DFT results

Within PBEsol, Br1 Cl2 Cs3 I3 K3 (Cm, No. 8) is found to have a static k value of 5.9.

Within PBEsol, Ca1 H6 Ir1 Li1 (F-43m, No. 216) is found to have a static k value of 11.3.

Bi1 Br6 Li1 Na2 (R3, No. 146) was studied in r2SCAN, where its static k value equals 9.1.

CdHfO3 (R-3) (on the lattice of MgHfO3) was studied in r2SCAN, where its static k value equals 11.3.

Within r2SCAN, H2 I4 K1 Rb1 (I222, No. 23) is found to have a static k value of 9.5.

Ba1 Cs1 Hg1 Sb1 (F-43m, No. 216) was studied in PBEsol (remark: doubtful), where its static k value equals 31.7.

In the lab, ZrO2 (Fm-3m) shows a static permittivity of 29.3 (cubic). cubic ZrO2 (Fm-3m) was studied in r2SCAN+D3(BJ)-ATM, where its static k value equals 38.4.

Within PBEsol, BaHfN2 (I-42d) is found to have a static k value of 16.0.

Within PBEsol, Ge3 Mg4 N8 Si1 (P1, No. 1) is found to have a static k value of 9.1.

Experiment gives GeO2 (P42/mnm) a static permittivity of 14.5 (single crystal, in the basal plane, infrared reflectance). rutile GeO2 was studied in SOGGA11, where its static k value equals 15.5.

Al1 As2 Ga3 P2 (P3m1, No. 156) was studied in r2SCAN, where its static k value equals 11.5.

Within PBEsol, H1 K1 O1 (Cmc2_1, No. 36) is found to have a static k value of 8.4.

Within PBEsol, YBi3O4Se2 (Amm2) (+0.5% biaxial strain in the (001) plane) is found to have a static k value of 80.5.

AlRhF6 (R-3) (+3% uniaxial strain along [1-100], other dimensions held) was studied in PBEsol, where its static k value equals 5.4.

Al2 Se2 Sr1 Te2 (Pnc2, No. 30) was studied in PBEsol, where its static k value equals 11.2.

Ir1 Li1 Se2 (R-3m, No. 166) (under biaxial strain of -1.5% in the (11-20) plane) was studied in r2SCAN (remark: doubtful), where its static k value equals 31.9.

Within r2SCAN+D3(BJ)-ATM, Ga1 O4 V1 (Fd-3m, No. 227) is found to have a static k value of 11.3.

Within r2SCAN, K2ScInCl6 (R-3) is found to have a static k value of 11.4.

Within PBEsol, Br6 Rb3 Y1 (R-3, No. 148) is found to have a static k value of 6.1.

Be3 Mg1 S3 Se1 (P3m1, No. 156) was studied in PBEsol, where its static k value equals 7.7.

Within r2SCAN, Ag2 Cd1 Cl6 Ge1 (R3, No. 146) is found to have a static k value of 24.1.

In the lab, MgS (rock salt, Fm-3m) shows a static permittivity of 11. MgS (F-43m) was studied in PBEsol+D4, where its static k value equals 6.6.

Measurements on unstrained CuAlSe2 (I-42d) find a static permittivity of 8.28 (in the basal plane, polarised infrared reflectivity). chalcopyrite CuAlSe2 (under biaxial strain of +2% in the (100) plane) was studied in PBEsol (remark: doubtful), where its static k value equals 10.5.

Within r2SCAN, CsRb3Pd2H8 (P-4) is found to have a static k value of 5.7.

Br3 Cl3 Ge1 K1 Sc1 (P1, No. 1) was studied in PBEsol, where its static k value equals 11.0.

Within r2SCAN, Br2 Cl4 In1 Sr2 Tl1 (P1, No. 1) is found to have a static k value of 13.3.

Na2BaSrAs2 (P-4m2) was studied in PBEsol (remark: doubtful), where its static k value equals 10.9.

Within PBEsol, Ag1 F6 K1 Pb1 (P312, No. 149) (remark: doubtful) is found to have a static k value of 6.3.

Within PBEsol, BaIn2TeSe3 (C2) (-2% biaxial strain in the (100) plane) is found to have a static k value of 12.7.

Within r2SCAN, Be3ZnS2Se2 (R3m) (-3% biaxial strain in the (0001) plane) is found to have a static k value of 7.7.

Sr2BiSbO6 (R-3) was studied in PBEsol, where its static k value equals 30.0.

Ba1 Mg1 O8 S2 (R-3, No. 148) was studied in r2SCAN, where its static k value equals 7.4.